Simulation summary

| crystal | symmetry | case | observed | method | remark | result |
|---|---|---|---|---|---|---|
| Cs2Zn3SnP4 | C222 | temperature: 300, mass of: Cs, mass: 1.0 | - | Boltzmann equation in r2SCAN+rVV10, with Cs's mass set to 1 | - | mean lattice thermal conductivity at 300 K by the Boltzmann equation in r2SCAN, with one element's mass changed 3.00 W/(m K); lattice thermal conductivity in its best direction at 300 K by the Boltzmann equation in r2SCAN, with one element's mass changed 3.45 W/(m K); lattice thermal conductivity in its worst direction at 300 K by the Boltzmann equation in r2SCAN, with one element's mass changed 2.24 W/(m K); ratio of the best direction's lattice thermal conductivity to the worst's at 300 K by the Boltzmann equation in r2SCAN, with one element's mass changed 1.54; mean lattice thermal conductivity with one isotope of each element at 300 K by the Boltzmann equation in r2SCAN, with one element's mass changed 3.03 W/(m K); mean width of the phonons, as a share of their frequency, at 300 K by the Boltzmann equation in r2SCAN, with one element's mass changed 4.20 % |
| Cu2ZnGeTe4 | I-42m | - | - | r2SCAN, from the Fermi surface | - | mean plasma frequency 0.53 eV |
| CsCuZrS3 | Cmcm | - | - | r2SCAN+rVV10 | - | magnetic moment 0.00 μB per atom |
| Hf5Al3N | P63/mcm | - | - | r2SCAN, from the optical spectrum | - | plasma energy of the free electrons 2.72 eV |
| Tm3Fe2Ge3 | Cmcm | - | - | r2SCAN meta-GGA | - | volume 18.8 Å³ per atom |
| Cu3GeS4 | I-42m | - | - | Meep, on r2SCAN | - | wire-grid extinction ratio at 365 nm 9.7 dB; wire-grid transmittance at 365 nm 79 % |
| orthorhombic bismuth chromite | - | - | - | r2SCAN+U | without scattering by spins | lattice thermal conductivity along a at 300 K by the Boltzmann equation in r2SCAN+U 2.00 W/(m K); lattice thermal conductivity along b at 300 K by the Boltzmann equation in r2SCAN+U 1.83 W/(m K); lattice thermal conductivity along c at 300 K by the Boltzmann equation in r2SCAN+U 1.76 W/(m K); lattice thermal conductivity in its best direction at 300 K by the Boltzmann equation in r2SCAN+U 2.00 W/(m K); mean lattice thermal conductivity with one isotope of each element at 300 K by the Boltzmann equation in r2SCAN+U 1.87 W/(m K) |
| InSiS | R-3m | - | - | r2SCAN+rVV10 | - | volume 24.4 Å³ per atom |
| (2 0 1) LaCu3Al2 surface | Cmmm | - | - | r2SCAN meta-GGA | - | work function 3.72 eV |
| Sn2Te3 | P-3m1 | - | - | Eliashberg theory (on r2SCAN's linear response, with PBEsol's spin-orbit correction) | - | coherence length without defects in r2SCAN, with any correction for spin-orbit coupling 187 nm; product of λ and the phonons' mean square energy in r2SCAN, with any correction for spin-orbit coupling 56 meV²; logarithmic mean energy of the phonons that couple in r2SCAN, with any correction for spin-orbit coupling 6.9 meV |
| MoRu3 | P-6m2 | - | - | r2SCAN meta-GGA | - | density 11.82 g/cm³; energy above competing phases 108 meV/atom; cohesive energy 6.07 eV/atom; states at Fermi level 0.97 per eV per atom |
| Ba4In2Te2Se5 | Imm2 | - | - | r2SCAN meta-GGA | - | density 4.35 g/cm³; energy above competing phases 73 meV/atom; cohesive energy 3.96 eV/atom |
| tolovkite (IrSbS) | - | - | - | DD-r2SCANH with spin-orbit coupling | - | theoretical band gap 1.94 eV |
| LiSc4Ni3 | I4/mmm | - | - | r2SCAN meta-GGA | - | bulk modulus 91 GPa |
| SrNbO3 | Pnma | - | - | Meep, on r2SCAN | - | wire-grid extinction ratio at 248 nm 8.1 dB; wire-grid transmittance at 248 nm 75 % |
| B4 magnesium selenide | - | - | MgSe (Fm-3m): bulk modulus = 62.8 GPa (powder, energy-dispersive X-ray diffraction under pressure) | r2SCAN+rVV10 | - | bulk modulus 51 GPa |
| Ni2ZnB | C2/m | - | - | r2SCAN meta-GGA | - | phonon-limited resistivity at 300 K along the best direction in r2SCAN, with any correction for spin-orbit coupling 10.55 μΩ cm |
| BaIn2P2 | P63/mmc | - | - | r2SCAN+rVV10 | - | formation energy -0.76 eV per atom |
| Pd2SbTe | P-6m2 | - | - | r2SCAN, for the best-conducting or the mean polarisation | above a zero of ε1 at 3.82 eV that is too damped to count | energy of the lowest plasmon for the best-conducting or the mean polarisation 16.77 eV |
| BaGa2SiS6 | P1 | temperature: 50 | - | HSE06 hybrid DFT | - | lattice thermal conductivity along c at 50 K by the Boltzmann equation in HSE06 4.79 W/(m K) |
| Ga4As2O9 | Pbam | - | - | HSE06 hybrid DFT | - | theoretical least direct gap 4.90 eV; theoretical band gap with spin-orbit coupling 4.89 eV |
| Zn4Se3S | I-42m | - | - | r2SCAN+rVV10 | - | magnetic moment 0.00 μB per atom |
| open-framework silicon (Si24) | Cmcm | - | density = 2.163 g/cm³ (Si24); Si (Fd-3m): cohesive energy = 4.68 eV per atom (sublimation energy) | r2SCAN meta-GGA | - | density 2.15 g/cm³; energy above competing phases 111 meV/atom; cohesive energy 4.56 eV/atom |
| LiNbO3-type zinc metatitanate | - | - | - | perturbation theory (r2SCAN+U) | - | electronic permittivity, as AMSET was given it 5.5 |